ThSiTe [Cmmm] was studied in r2SCAN+rVV10, where its volume per atom equals 29.8 Å^3/atom. Within r2SCAN+rVV10, TlBiSe2 [R3m] is found to have a ρ of 7.98 g/cm^3, an energy above the convex hull of competing phases of 14 meV per atom and a cohesive energy per atom of 3.07 eV atom⁻¹. Within r2SCAN+rVV10, Na4P2Se6 [Cmce] is found to have a ρ of 3.40 g/cm^3, an energy above the convex hull of competing phases of -25 meV per atom and a cohesive energy per atom of 3.16 eV atom⁻¹. sodium bismuth tetrafluoride [R-3m] was studied in r2SCAN, of the electrons alone, at long wavelengths, where its n equals 1.618 and its optical anisotropy Δn equals 0.038. Sn2InI5 [I4/mcm] was studied in r²SCAN, where its high-frequency dielectric constant equals 7.91. Na2BrCl5 [C2/m] was studied in r2SCAN+rVV10, where its volume per atom equals 26.7 Å^3/atom. Within r²SCAN, BiNa3S4 [I-43m] is found to have a static dielectric constant κ of 17.9. Within r²SCAN, LiBO2 [I-42d] is found to have a volume per atom of 7.2 Å^3/atom. Experimentally, LiBO2 (P21/c) has a volume of 9.26 Å³/atom (diffraction). anhydrous lithium hydroxide [P4/nmm] was studied in r2SCAN+D4, where its volume per atom equals 8.6 Å^3/atom. Experimentally, LiOH (P4/nmm) has a volume of 9.08 Å³/atom (diffraction). mercurous oxide [P21/m] was studied in rev-vdW-DF2, where its calculated band-gap energy equals 0.66 eV. MnNiO2 [Pmmn] was studied in r2SCAN+U, where its magnetic moment equals 0.00 μB/atom. Within r2SCAN+rVV10, Pb2RaF6 [Immm] is found to have a magnetic moment of 0.00 μB/atom.